DFT results

crystal	symmetry	case	experiment	functional	remark	ρ(300 K) [μΩ-cm]
orthorhombic LuPt	Cmcm, No. 63	-	-	PBEsol	-	14.6
tetragonal LaZnGa	P4/nmm, No. 129	-	-	r2SCAN	-	38.1
hexagonal Ti6RhTe2	P-62m, No. 189	-	-	PBEsol	-	79.7
ZrNb2N3	P-6m2	-	-	r2SCAN	-	43.2
RuCu	I41/amd	-	-	PBEsol	-	22.7
cubic Cu7Ge	Fm-3m, No. 225	sheared by +0.75% between the [110] and [001] axes	-	r2SCAN	-	6.3
tetragonal Ti5Ir3	P4/mmm, No. 123	-	-	r2SCAN	-	47.7
cubic TiRuRhIn	F-43m, No. 216	-	-	r2SCAN	doubtful	20.0
NbW3RuC5	P3m1	-	-	r2SCAN	-	41.6
B20 PtAl	P213, No. 198	-	resistivity 51 μΩ cm (cubic chiral B20 (FeSi type), single crystal, 300 K, electrical transport)	r2SCAN	-	22.6
cubic LaAgCu4	F-43m, No. 216	-	-	PBEsol	-	23.0
hexagonal Sc3CuIn2Al3	P-62m, No. 189	-	-	r2SCAN	-	36.8
hexagonal Zr6Si2P	P-62m, No. 189	-	-	PBEsol	-	28.9
Y2ZnAl	P4/mmm	-	-	PBEsol	doubtful: two programs disagree under PBEsol	39.2
tetragonal SrMg2PtCd	I4mm, No. 107	fixed SrMg2PtIn cell	-	r2SCAN	-	15.0
cubic La3YO	Pm-3m, No. 221	-	-	PBEsol	-	30.0